Computed values

Calculations on Ba2LuWO6 (space group C2/m, #12) with MS-B86bl yield a volume of 14.7 Å³ per atom.
Calculations on Ga7NAs6 (space group R3m) with GGA-PBEsol yield a volume of 21.0 Å³ per atom.
With MACE-MPA-0 (machine-learned potential), we obtain for ZnRuAs (space group P-62m, #189) a volume of 15.2 Å³ per atom.
Calculations on Ru2Si3 (space group P63/mmc) with r²SCAN yield a volume of 14.7 Å³ per atom. When Ru2Si3 (P-4c2) is measured, the volume is 13.47 Å³/atom (diffraction).
With HSE, we obtain for RbAgSe (space group P4/nmm) a volume of 28.6 Å³ per atom.
Calculations on AlGe3C3N (space group Pm) with PET-OMat-S (machine-learned potential) yield a volume of 11.9 Å³ per atom.
Calculations on WMo2 (space group P-1, #2) with EAM (force field) yield a volume of 15.8 Å³ per atom.
Calculations on Cs2GeCl2I2 (space group I4/mmm, #139) with r²SCAN yield a volume of 39.3 Å³ per atom.
Calculations on PdAu3 (space group Fmmm, #69) with HSE yield a volume of 16.8 Å³ per atom.
With GGA-PBEsol, we obtain for Zr5Cd (space group Cmmm, #65) a volume of 21.7 Å³ per atom.
With PET-OMat-S (machine-learned potential), we obtain for Ag2SnSb2 (space group R-3m, #166) (remark: doubtful: it relaxed to a cell whose proportions differ from the given one's by over 8%) a volume of 25.1 Å³ per atom.
With r²SCAN, we obtain for CuAlTe2 (space group I-42d, #122) a volume of 27.4 Å³ per atom.
With CHGNet 0.3.0+D3(BJ) (machine-learned potential), we obtain for SrAl4O7 (space group C2/c) (-1% biaxial strain in the (001) plane) a volume of 13.0 Å³ per atom. Experiment gives unstrained SrAl4O7 (C2/c) a volume of 13.03 Å³/atom (diffraction).
With AM05, we obtain for RbKBaSnI6 (space group R3, #146) a volume of 50.2 Å³ per atom.
Calculations on Ba4AsSe2Br (space group P2/m, #10) with r²SCAN yield a volume of 37.5 Å³ per atom.
With HSE, we obtain for ordered Sn0.25Ge0.5Si0.25 (space group Pmm2, #25) a volume of 25.0 Å³ per atom.